Calculated properties

Within HSE06, rhombohedral Pb<sub>4</sub>MgS<sub>4</sub>Se [R-3m] is found to have a cell volume per atom of 25.3 Å³ per atom.

Cu2NiZrO4 [P2/m] was studied in r²SCAN (remark: doubtful), where its reciprocal of the direction-averaged inverse hole effective mass equals 1.267 m0.

Within r²SCAN, KSbO2 [C2/c] is found to have a highest Gamma-point phonon wavenumber of the calculated cell of 612.8 cm^-1.

In experiments on unstrained MnGa2Se4 (I-4), the volume is 24.76 Å³/atom (diffraction). Within r²SCAN, defect chalcopyrite manganese gallium selenide (biaxially strained by -2.4% in the (001) plane) is found to have a cell volume per atom of 24.6 Å³ per atom.